{"formula": "Ru2IrPt2Au2", "sg": "Pnma", "xc": "r²SCAN", "volume [Å³/atom]": 15}
{"formula": "L12 MgAg3", "sg": "Pm-3m", "xc": "r²SCAN", "volume [Å³/atom]": 17, "observed": "volume 17.34 Å³/atom (diffraction)"}
{"formula": "germanium dioxide", "sg": "I4/m", "xc": "PBEsol", "volume [Å³/atom]": 12, "observed": "GeO2 (P42/mnm): volume 9.26 Å³/atom (diffraction)"}
{"formula": "Zn7CuGe8N16", "sg": "P1", "xc": "r²SCAN", "volume [Å³/atom]": 11}
{"formula": "CdAl2SiP4", "sg": "Pmn21", "xc": "r2SCAN+rVV10", "volume [Å³/atom]": 21}
{"formula": "Ag24As7O32P", "sg": "R3", "xc": "HSE06", "volume [Å³/atom]": 15}
{"formula": "Al3As5O12", "sg": "R3", "xc": "HSE06", "volume [Å³/atom]": 12}
{"formula": "Pt5Au3Al", "sg": "C2/m", "xc": "r²SCAN", "volume [Å³/atom]": 16}
{"formula": "HfMgLi2O4", "sg": "P-4m2", "xc": "r²SCAN", "volume [Å³/atom]": 10}
{"formula": "Ni4GeO6", "sg": "Pmma", "xc": "r2SCAN+U", "volume [Å³/atom]": 10}
{"formula": "half-Heusler IrHfAs", "xc": "r²SCAN", "volume [Å³/atom]": 19}
{"formula": "Sc4CoSb4", "sg": "P-43m", "xc": "r²SCAN", "volume [Å³/atom]": 24}